SnPbSeTe (P4/mmm, No. 123), ε_[001] = +1.5%, uniaxial; LDA; strain energy: 2.745 meV per atom; σ<sub>uniaxial</sub> (tensile > 0): 1.987 GPa
ordered Co<sub>2</sub>Hf<sub>0.5</sub>Zr<sub>0.5</sub>Si<sub>2</sub> (Cmmm, No. 65); PET-OMat-S (machine-learned potential); E<sub>f</sub>: -0.8 eV/atom
CoFe (P2<sub>1</sub>/m, No. 11); MEAM (force field); atomic volume: 11 Å^3/atom; vs measured: CoFe (Pm-3m): volume = 11.66 Å³/atom (diffraction)
ZrNb<sub>3</sub>Si<sub>4</sub> (Pmm2, No. 25); MACE-MPA-0 (machine-learned potential); wavenumber of the lowest-lying optical phonon at the Brillouin zone centre (negative if imaginary): -61.65 cm-1